Simulation summary

formula & functional & Poisson's ratio (Voigt–Reuss–Hill average) & polycrystalline longitudinal elastic wave velocity v_l [km s⁻¹] & polycrystalline transverse sound velocity [km s⁻¹] & elastic Debye temperature θ_D [K] & measured \\
\hline
magnesium monoxide & r2SCAN & 0.182 & 9.901 & 6.173 & 965.4 & Poisson's ratio = 0.18 (295 K, Voigt-Reuss-Hill average of measured elastic constants), longitudinal speed of sound = 9.696 km/s (rock salt, 293 K, Hill average of single-crystal constants, resonance), transverse speed of sound = 6.051 km/s (rock salt, 298 K, Hill average of single-crystal elastic constants, ultrasonic pulse), Debye temperature = 946 K (periclase, single crystal) \\